CsCl-type GdZn (P = 4 GPa) was studied in DFT-PBE, where its spin polarisation in the vicinity of the Fermi level equals 13.20 % and its largest single-site spin moment (m_max) equals 6.930 μ_B.
t-hafnium oxide was studied in DFT (r2SCAN), where its mean atomic volume equals 11.1 Å3/atom. As measured, HfO2 (P21/c) has a volume of 11.53 Å³/atom (diffraction).
In2Ag4Cl5Br (P3m1) (+2% biaxial strain in the (10-10) plane) was studied in SevenNet-0 (machine-learned potential), where its mean atomic volume equals 32.5 Å3/atom.
cassiterite (tin dioxide) was studied in DFT (r2SCAN) (remark: without LO-TO splitting), where its top zone-centre optical mode equals 763 cm⁻¹. Measurements on it find a highest zone-centre phonon of 777 cm⁻¹ (rutile, single crystal, B2g mode).
Hf2TaNi2Si3 (Cm) was studied in SevenNet-0 (machine-learned potential), where its K_0 equals 189 GPa.
Within DFT (LDA), a nanosheet of arsenic (As) (+2% in-plane uniaxial strain perpendicular to the shortest lattice vector) is found to have an E(ε) − E(0) of 0.650 meV atom⁻¹ and an in-plane uniaxial stress (+ tensile, − compressive) of 0.273 N/m.
Within DFT (LDA), InAlPAs (Pmm2) is found to have a calculated band gap of 0.91 eV.
Within DFT-PBE, VNi2B12 (C2/c) is found to have a largest single-site spin moment (m_max) of 0.000 μ_B.
NaCdNi2F7 (Imma) was studied in PBE+U, where its mean atomic volume equals 12.7 Å3/atom.
Within vdW-DF-C09, a nanosheet of VWMoS6 is found to have a density of states N(E) averaged over approximately E_F ± 0.2 eV of 0.463 states/eV per atom.
Within DFT (LDA), InScAl2Se6 (Cm) is found to have a mean atomic volume of 23.1 Å3/atom.
zirconium germanate (ZrGeO4) (P4/nbm) was studied in MACE-MPA-0 (machine-learned potential) (remark: without LO-TO splitting), where its top zone-centre optical mode equals 733 cm⁻¹. When ZrGeO4 (I41/a) is measured, the highest zone-centre phonon is 802 cm⁻¹ (powder, Raman spectroscopy).
Within DFT-PBE, TiSi2C3 (I-4m2) ((001)-plane biaxial strain: +2%, cell clamped out of plane) (remark: doubtful) is found to have a static dielectric constant ε_0 of 16.6.
NaLiS2 (P3m1) was studied in SevenNet-0+D3(BJ) (machine-learned potential), where its mean atomic volume equals 18.0 Å3/atom.
Within PBEsol+U, NaCrSe2 (R-3m) ([1-100] axis strained uniaxially by +1.5%) is found to have a directionally averaged hole effective mass (harmonic mean) of 0.475 m₀, a largest single-site spin moment (m_max) of 3.435 μ_B, an E(ε) − E(0) of 1.076 meV atom⁻¹ and a σ (uniaxial, tension positive) of 1.266 GPa. Measurements on unstrained NaCrSe2 (R-3m) find an ordered moment of 2.36 μB (for Cr, powder neutron diffraction).
Ta4NbMo3C4 (Pm) was studied in DFT (LDA), where its density of states N(E) averaged over approximately E_F ± 0.4 eV equals 0.407 states/eV per atom.
Within DFT-PBE, a nanosheet of bismuth tellurochloride (BiTeCl) (remark: doubtful) is found to have an ionisation energy of 5.83 eV.
Within DFT (r2SCAN), SrAl2TiO6 (R32) (P = 3 GPa) (remark: doubtful) is found to have an electron effective mass m* of 1.69 m₀.
Within DFT-PBE, TiSiO4 (P-421m) is found to have a direction-averaged optical dielectric constant of 5.890.
copper gallium oxide (CuGaO2) (I4mm) (P = 16 GPa) was studied in PBE+D3(BJ), where its mean atomic volume equals 10.5 Å3/atom. When CuGaO2 (R-3m) at ambient pressure is measured, the volume is 11.32 Å³/atom (diffraction).
S (P3121) was studied in r2SCAN+D4, where its calculated smallest direct gap equals 2.522 eV.
Within DFT (LDA), NiO (P4/nmm) is found to have a density of states N(E) averaged over approximately E_F ± 0.4 eV of 0.846 states/eV per atom and a largest single-site spin moment (m_max) of 0.000 μ_B. When NiO (Fm-3m) is measured, the ordered moment is 2 μB (for Ni, bulk).
In2Ga6Se5S3 (P3m1) ([11-20] axis strained uniaxially by +0.8%) was studied in PBE+D3(BJ), where its mean atomic volume equals 24.6 Å3/atom.
Within DFT-PBEsol, Li2MnN2 (P-3m1) (uniaxial strain ∥ [1-100]: +1.5%, transverse dimensions constant) is found to have a net magnetic moment μ of 0.60 Bohr magnetons per atom.